{"formula": "Y4SbTe3", "sg": "I4/mmm", "xc": "r2SCAN+rVV10", "net magnetization [μ_B/atom]": 0.00}
{"formula": "CaGaGeH", "sg": "P3m1", "xc": "r2SCAN", "net magnetization [μ_B/atom]": 0.00}
{"formula": "rhombohedral Ag1 Al4", "sg": "#166", "xc": "r2SCAN", "E_f [eV/atom]": -0.01}
{"formula": "orthorhombic N8 Si6 Sr1", "sg": "#44", "xc": "r2SCAN+rVV10", "E_f [eV/atom]": -1.36}
{"formula": "Ag2GaAlS4", "sg": "I-4", "xc": "HSE06", "calculated lowest direct bandgap [eV]": 2.71}
{"formula": "orthorhombic Ca2SnO4 (calcium orthostannate)", "sg": "#61", "case": "non-spin-polarized", "xc": "r2SCANh", "volume [Å³/atom]": 13.4, "experiment": "Ca2SnO4 (Pbam): volume 13.02 Å³/atom (diffraction)"}
{"formula": "orthorhombic Cd2 Mg1 O3", "sg": "#44", "xc": "r2SCAN+rVV10", "E_f [eV/atom]": -1.74}
{"formula": "hexagonal Au1 La1 O2", "sg": "#194", "xc": "r2SCAN", "volume [Å³/atom]": 19.4}